As measured, MgSiN2 (Pna21) has a smallest direct gap of 6.35 eV (film, optical transmittance).
Q: What does hybrid DFT (HSE06) give for chalcopyrite MgSiN2 (I-42d)?
A: The calculated smallest direct gap is 4.962 eV.

Q: What does hybrid DFT (HSE06) give for In2Ga2AsSbP2 (Pm)?
A: The calculated smallest direct gap is 0.657 eV.

Task: estimate the hybrid DFT (HSE06) result for NaSrInF6 (P312) (at 2.5 GPa).
Answer: calculated smallest direct gap 7.980 eV

Q: What does hybrid DFT (HSE06) give for RbK2TlI4 (#10)?
A: The calculated smallest direct gap is 4.324 eV, the shear modulus (Hill average) is 5.67 GPa, the Young's modulus (Hill average) is 14.61 GPa, the Poisson's ratio (Hill average) is 0.288, the longitudinal speed of sound in a polycrystal is 2.216 km/s and the transverse speed of sound in a polycrystal is 1.210 km/s.

In experiments on Ga0.25Al0.75N (alloy, P63mc), the band gap is 5.2 eV (film, doped, 295 K, photoluminescence).
Q: What does GLLB-SC give for ordered Ga0.25Al0.75N (#12)?
A: The calculated smallest direct gap is 5.737 eV.

As measured, unstrained InN (P63mc) has a band gap of 0.7 eV (300 K, direct).
Task: estimate the DFT (r2SCAN) result for B1 InN (-1% [111] uniaxial strain).
Answer: calculated smallest direct gap 1.244 eV

In experiments on NaBiS2 (alloy, Fm-3m), the band gap is 1.4 eV (nanostructure, optical absorption).
Task: estimate the hybrid DFT (HSE06) result for NaBiS2 (#166) (at the lattice parameters of NaBiSe2).
Answer: calculated smallest direct gap 2.265 eV

Q: What does vdW-DF give for Au3VTe4 (#215)?
A: The calculated smallest direct gap is 0.676 eV.

Q: What does DFT (r2SCAN) give for CsGeSe3 (#2)?
A: The calculated smallest direct gap is 1.825 eV.

Q: What does hybrid DFT (HSE06) give for ordered Sc0.8In0.2N (#71)?
A: The calculated smallest direct gap is 1.886 eV.

As measured, SrNbNO2 (perovskite, I4/mcm) has a band gap of 1.8 eV (powder, UV-vis diffuse reflectance spectroscopy).
Q: What does hybrid DFT (HSE06) give for SrNbNO2 (#46)?
A: The calculated smallest direct gap is 2.782 eV.

Q: What does PBE0 give for Rb2SrMgBi2 (#115) (at the lattice parameters of Cs2SrMgBi2)?
A: The calculated smallest direct gap is 1.434 eV.